CsCuPdSe5 in P21/m, monoclinic
functional: r²SCAN+rVV10
mass density: 5.50 g/cm^3
decomposition energy (negative if stable): -4 meV per atom
cohesive energy (E_coh): 3.37 eV atom⁻¹

Se2Y3 in Pnma, orthorhombic, (101) surface plane
functional: r²SCAN
E_surf: 0.85 J/m2

BaCaSi in Pnma, orthorhombic
functional: r²SCAN
ΔE for the lowest-energy site swap of two unlike atoms: 0.58 eV

Pd3Se8Ta2 in Pbam, orthorhombic
functional: r²SCAN
enthalpy of formation: -0.71 eV atom⁻¹

Cu in Fm-3m, (311) surface
functional: r²SCAN+rVV10
electron work function: 4.55 eV
experiment: work function = 4.42 eV ((311) face)

InO3Sc in R-3, rhombohedral, start: r²SCAN
functional: G0W0 from r²SCAN
minimum direct band gap Eg (G0W0 on r2SCAN): 5.53 eV
G₀W₀/r²SCAN gap difference Eg(direct) − Eg(fundamental): 0.21 eV

C6Ta5Ti in C2/m, monoclinic
functional: r²SCAN
H adsorption energy (r2SCAN): 0.04 eV
Cl adsorption energy (r2SCAN): -1.51 eV
E_ads(H) − E_ads(Cl) (r2SCAN): 1.55 eV

Cl4MnZn in Cmcm, orthorhombic
functional: r²SCAN+U+rVV10
net magnetization: 0.00 μ_B/atom